According to GGA-PBEsol, Al1 C1 Na3 Se1 [#46] ((001) biaxial strain, ε$_{∥}$ = +2%, ε$_{⊥}$ = 0) has a calculated band gap E$_{g}$ of 0.44 eV.
At the r²SCAN level, Zr2V2WRe [C2/m] (+3% shear strain between [010] and [100]) shows a density of states within about 0.2 eV of the Fermi energy of 0.746 states/eV per atom.
According to GGA-PBE, vanadium(III) nitride [#194] (+0.5% equibiaxial strain in (0001)) has a cell length a of 2.765 Å, a lattice constant c of 10.57 Å, a mass density of 6.165 g/cm³, a ⟨d$_{NN}$⟩ of 2.068 Å, a d$_{min}$(V–first shell) of 2.065 Å and a first-shell V bond distance (max.) of 2.080 Å. Measurements on unstrained VN (rock-salt (B1), Fm-3m) find a density of 6.13 g/cm³ (theoretical density from lattice constant).
According to optB88-vdW, Ag1 Si1 Zn1 [#187] has a density of states within about 0.2 eV of the Fermi energy of 0.232 states/eV per atom.
According to GGA-PBEsol, CuBiOTe [P4/nmm] (+1% biaxial strain in the (100) plane) has a calculated band gap E$_{g}$ of 0.00 eV. Measurements on unstrained CuBiOTe (P4/nmm) find a band gap of 0.4 eV (approximate value).
At the GGA-PBEsol level, B2 TiAu shows an atomic volume of 16.7 Å3/atom. In experiments on TiAu (Pm-3m), the volume is 17.23 Å³/atom (diffraction).
According to LAK, a two-dimensional (2D) nanosheet of Bi1 Sb5 Te9 (+2% in-plane uniaxial strain perpendicular to the shortest lattice vector) has a calculated band gap E$_{g}$ of 0.76 eV.
At the GGA-PBEsol level, aluminum(III) oxide [#148] (-0.8% equibiaxial strain in (0001)) shows a cell length a of 4.794 Å, a lattice constant c of 13.54 Å, a mass density of 3.770 g/cm³, a ⟨d$_{NN}$⟩ of 1.852 Å, a d$_{min}$(O–first shell) of 1.836 Å and a first-shell O bond distance (max.) of 2.010 Å. In experiments on unstrained Al2O3 (corundum, R-3c), the density is 3.98 g/cm³.